Ba1 S3 Sn2 in C2/c | PBEsol | heat of formation -1.00 eV/atom
Y2SiTe in I41/amd | r²SCAN | atomic volume 27.5 Å³ per atom
C2 Ti1 W2 in Immm | r²SCAN | density of electronic states g(E) within roughly 0.2 eV on either side of the Fermi level 0.397 states/eV per atom
Ge1 Sb1 in Fm-3m, on the lattice of AuSb | PBEsol | density of electronic states g(E) within roughly 0.2 eV on either side of the Fermi level 0.464 states/eV per atom | unscreened plasma energy averaged over polarisation directions 11.34 eV | bulk resistivity × MFP, directional mean 6.046 10⁻¹⁶ Ω m²
Mo1 Ta8 W3 in Immm, at 4 GPa | PBEsol (remark: without LO-TO splitting) | highest optical phonon frequency at Γ 222 1/cm
Sc2 Si1 Te1 in R-3m, -1% biaxial strain in the (10-10) plane | TPSS | calculated bandgap energy 0.00 eV
Au1 Ge2 Ni1 Y1 in I-4m2 | HSE03 | calculated bandgap energy 0.00 eV
BaSr3Cl4F4 in I4mm | PBEsol | atomic volume 22.2 Å³ per atom
Br2 F4 Rb2 Se1 in I4/mmm | SevenNet-l3i5 (machine-learned potential) | atomic volume 27.1 Å³ per atom
BaSr2NiO4 in C2/c, at 2.5 GPa | PBEsol | largest atomic spin magnetic moment 1.226 μ_B
Cl6 Cs1 Ga1 In1 K1 in R3 | PBEsol | atomic volume 29.3 Å³ per atom
Pb1 Te1 in P4_2/mnm, on the lattice of HgTe | r²SCAN | lowest zone-center optical phonon frequency (negative if imaginary) -60.75 1/cm
Ir2 Ni1 in P-3m1, +2% uniaxial strain along [11-20] | r²SCAN | a 2.681 Å | c-axis lattice parameter 6.329 Å | crystallographic density Dx 18.44 g/cc | average distance from each atom to its closest neighbor 2.575 Å | shortest Ni–neighbor distance in the first coordination shell 2.575 Å | d_max from Ni to its first coordination shell 2.733 Å
Cs1 F6 Li1 Sn1 in P312 | PBEsol | atomic volume 18.3 Å³ per atom
Al1 La1 S1 Se1 in Pm | MACE-MPA-0 (machine-learned potential) (remark: without LO-TO splitting) | highest optical phonon frequency at Γ 273 1/cm
Al1 Nb1 Ru3 Ti1 in Amm2 | MACE-MPA-0 (machine-learned potential) | lowest zone-center optical phonon frequency (negative if imaginary) 127.7 1/cm
Br2 I2 Mo1 O1 in C2/m, -0.75% biaxial strain in the (001) plane | LDA | density of electronic states g(E) within roughly 0.2 eV on either side of the Fermi level 0.279 states/eV per atom | strain-induced change in total energy 1.570 meV per atom | mean in-plane stress (negative in compression) -1.278 GPa
half-Heusler LiInGe | r²SCAN | heat of formation -0.34 eV/atom
I1 Li1 Mg1 Se1 in R3m | r2SCAN-L | harmonic average of the effective mass of holes over crystal directions 0.736 mₑ
Ge2 La2 Te1 in R-3m | PET-OMAD-S (machine-learned potential) | shear modulus (VRH average) 15.93 GPa | modulus of elasticity (Hill average) 43.78 GPa | c11 77.80 GPa | c12 52.19 GPa | c13 43.72 GPa | c33 88.03 GPa
Nb1 Rh2 Sn1 in I4/mmm | HSE06 | density of electronic states g(E) within roughly 0.4 eV on either side of the Fermi level 0.475 states/eV per atom | highest zone-center phonon frequency of the computed cell 254.5 1/cm
C3 Ga5 N1 in P6_3mc, on the lattice of Al5C3N | PBEsol (remark: doubtful) | static relative permittivity 21.4
Ge1 Si7 Ta4 in Pmm2 | SevenNet-l3i5 (machine-learned potential) | shear modulus (VRH average) 84.86 GPa | modulus of elasticity (Hill average) 227.1 GPa | VRH Poisson's ratio 0.338 | polycrystalline longitudinal sound velocity 6.089 km s⁻¹ | polycrystalline shear wave velocity 3.014 km s⁻¹ | Debye temperature from elastic constants 411.1 K
Cs1 H4 Pd1 Rb1 in P-4n2 | PBEsol | K0 13 GPa
Na2MoBr6 in R-3, -4.5% uniaxial strain along [11-20] | PBEsol+SOC | calculated bandgap energy 0.00 eV
Cd1 Hg1 S2 in P-4m2, at 2 GPa | HSE06 | calculated bandgap energy 1.20 eV
Cd2 Se3 Zn1 in I-4m2, at 3 GPa | r2SCAN0 | calculated Eg^dir 2.749 eV [experiment: Cd2 Se3 Zn1 (alloy, P63mc) at ambient pressure: band gap 1.99 eV (295 K, photoluminescence)]
ZrGaSe in P4/nmm | SevenNet-0 (machine-learned potential) | lowest zone-center optical phonon frequency (negative if imaginary) 67.09 1/cm
Al4PAsSb2 in I-42m | r²SCAN | heat of formation -0.42 eV/atom
LaPt3Al2 in P6/mmm, +2.25% shear strain between [0001] and [11-20] | r²SCAN | average distance from each atom to its closest neighbor 2.661 Å | shortest Al–neighbor distance in the first coordination shell 2.539 Å | d_max from Al to its first coordination shell 2.588 Å
Fe1 I4 Li1 in I-4 | PBEsol+U | net magnetic moment μ 0.00 μ_B/atom
C6 Mo2 Nb1 Ta3 in P3m1 | PET-OMAD-S (machine-learned potential) | K0 306 GPa